Within DFT-HSE06, orthorhombic Tl3AsSe4 (Pnma, #62) is found to have a calculated bandgap energy of 1.33 eV. The (201) surface of ZrNi4Ge2 (P42/mnm) (no spin) was studied in DFT-r2SCAN, where its surface energy γ equals 1.92 J m⁻². Experiment gives CuP2 (P21/c) a band gap of 1.55 eV (optical absorption edge at room temperature). Within r2SCAN+rVV10, monoclinic CuP2 (P21/c, #14) is found to have a calculated bandgap energy of 0.97 eV. Rb3GaSb2 (Ibam) was studied in r2SCAN+rVV10, where its E_form equals -0.52 eV atom⁻¹. Within DFT-PBEsol, triclinic Ca16Sn15SiO48 (P-1, #2) is found to have a volume per atom of 12.2 Å³/atom. Within DFT (LDA), rhombohedral CaZrN2 (R-3m, #166) is found to have a crystal density of 5.22 g/cm³ and an energy above the convex hull of competing phases of -128 meV per atom. A neutral N vacancy in Zn2SnSiN4 (Pmn21) was studied in r2SCAN+rVV10 (remark: unsure), where its change in net spin moment caused by a single vacancy equals 0.00 Bohr magnetons. Within DFT-r2SCAN, trigonal TiTaC (P3m1, #156) is found to have a net magnetic moment μ of 0.17 μB per atom. Within DFT-r2SCAN, orthorhombic Sc5Ge2Te2 (Cmce, #64) is found to have an E_form of -1.10 eV atom⁻¹. As measured, K2S5 (P212121) has a formation enthalpy of -469 kJ/mol (powder, 298.15 K, National Bureau of Standards selected value from evaluated thermochemical measurements). Within r2SCAN+rVV10, orthorhombic K2S5 (P212121, #19) is found to have an E_form of -0.72 eV atom⁻¹. The (01-18) surface of ZrNb3C4 (R-3m) was studied in the study of adsorption in HSE06 (starting from r2SCAN's structures), where its ΔE_H* (HSE06) equals -0.155 eV. cubic GdIn3 (Pm-3m, #221) was studied in DFT-r2SCAN, where its B_0 equals 60 GPa. Within DFT-r2SCAN, orthorhombic Tm3Co2Si7 (Cmmm, #65) is found to have a volume per atom of 15.9 Å³/atom. Within DFT-HSE06, orthorhombic Ca2BiVO6 (Cmc21, #36) (remark: without LO-TO splitting) is found to have a highest phonon wavenumber at q = 0 (without LO–TO splitting) of 888 cm-1. tetragonal Mn7GaN (P4mm, #99) was studied in DFT-r2SCAN (remark: the magnetic order is undecided), where its highest magnetic moment on any atom equals 3.84 Bohr magnetons, its saturation magnetization equals 0.32 T and its modulus of the electron spin polarization P(E_F) equals 3 %. Within DFT-r2SCAN, the (010) surface of Ca2PtO4 (Pbam) is found to have a surface energy γ of 1.49 J m⁻². cubic BiMg2O4 (Fd-3m, #227) was studied in DFT-r2SCAN, where its B_0 equals 134 GPa. Within a learned potential, on slabs that it relaxed and DFT didn't, cubic Ti6AuZn (Pm-3, #200) is found to have a weighted surface energy ⟨γ⟩ from the Wulff construction (slabs optimised with an ML potential, not with DFT) of 2.33 J m⁻², a fractional contribution of the dominant facet family to the Wulff surface area, using MLFF-relaxed rather than DFT-relaxed slabs of 42.4 %, a flatness of the equilibrium crystal shape from slabs relaxed with a machine-learning potential rather than DFT of 1, a Wulff shape elongation (MLIP-relaxed slabs, no DFT relaxation) of 1 and an ECS sphericity from MLFF-relaxed slabs without DFT relaxation of 0.98. monoclinic CaV3O8 (C2/m, #12) was studied in DFT-r2SCAN, where its E_f(V_O) at the surface equals 1.79 eV. KAgTe (Pnma) was studied in r2SCAN+rVV10, where its calculated bandgap energy equals 1.04 eV. Within r2SCAN+rVV10, BeGeN2 (Pna21) is found to have a shear modulus G of 158 GPa and a modulus of elasticity in tension of 379 GPa. monoclinic KCu2S3(10-1) (P21/c, #14) was studied in DFT-r2SCAN (remark: may be polar), where its surface energy γ equals 0.27 J m⁻². Within DFT-r2SCAN, orthorhombic MnPd2 (Pnma, #62) is found to have an average vacancy-set energy of 1.52 eV. Within DFT-r2SCAN, cubic CaAg2In (Fm-3m, #225) is found to have a volume per atom of 21.5 Å³/atom. tetragonal Ag2BeSiS4(121) (I-4, #82) was studied in DFT-r2SCAN, where its surface energy γ equals 0.54 J m⁻². trigonal MgRu2O6 (P-31m, #162) was studied in DFT-r2SCAN, where its volume per atom equals 10.9 Å³/atom. Within DFT-r2SCAN, cubic Co25Ru4 (I-43m, #217) is found to have a B_0 of 227 GPa. Within DFT-r2SCAN, tetragonal Ta4VSi3 (I4/mcm, #140) is found to have an E_form of -0.65 eV atom⁻¹. The (11-20) surface plane of rhombohedral Na4Al3Si3O12(OH) (R3c, #161) was studied in band alignment in G0W0 (on r2SCAN's bands) (remark: a learned potential puts a cut that couldn't be used 0.17 J/m² lower), where its ionisation energy of the most stable surface (G₀W₀) equals 9.80 eV and its electron affinity χ at the G_0W_0 level equals 1.65 eV. monoclinic Zn2Si2SbAs3 (C2, #5) was studied in r2SCANh, where its calculated smallest direct gap equals 1.49 eV, its calculated electronic band gap E_g with SOC included equals 1.40 eV, its crystal density equals 4.86 g/cm³ and its energy above the convex hull of competing phases equals 32 meV per atom. Within r2SCAN+U, trigonal TmMn2O6 (P-31m, #162) (remark: 4f moments left out) is found to have a highest magnetic moment on any atom of 2.53 Bohr magnetons, a saturation magnetization of 0.59 T, a modulus of the electron spin polarization P(E_F) of 100 % and an energetic preference for ferromagnetism over the lowest-lying alternative ordering of 35 meV per magnetic atom. Within DFT-r2SCAN, rhombohedral PdRhO2 (R-3m, #166) is found to have an E_form of -0.74 eV atom⁻¹.